First-principles data

Within rVV10, C5H5I3GaN (space group P2_1/c) is found to have a volume per atom of 18.8 Å3/atom.
Within CAM-B3LYP, SC16 GaAs (space group Pa-3) (-4.5% uniaxial strain along [111]) is found to have a volume per atom of 20.6 Å3/atom. Experiment gives unstrained GaAs (F-43m) a volume of 22.59 Å³/atom (diffraction).
TaZr2Ru4Ge2Si2 (space group Immm) was studied in HSE06, where its volume per atom equals 15.5 Å3/atom.
stannite Cu2MnSnS4 (uniaxial strain ∥ [001]: -0.5%) was studied in GGA-PBEsol, where its volume per atom equals 19.6 Å3/atom.
Within CHGNet 0.3.0+D3(BJ) (machine-learned potential), K2PdHg2Cl8 (space group C2/m) (+1.5% biaxial strain in the (100) plane) (remark: doubtful: it relaxed to a cell whose proportions differ from the given one's by over 8%) is found to have a volume per atom of 26.6 Å3/atom.
Ta5Nb (space group P-3m1) was studied in GGA-PBEsol, where its volume per atom equals 17.7 Å3/atom.
Within EAM (force field), CoPd3Ni4 (space group I4/mmm) is found to have a volume per atom of 12.6 Å3/atom.
cubic CaSiO3 perovskite (space group Pm-3m) (uniaxial strain ∥ [001]: -3%) was studied in GGA-PBEsol, where its volume per atom equals 9.0 Å3/atom. Measurements on unstrained CaSiO3 (P-1) find a volume of 13.26 Å³/atom (diffraction).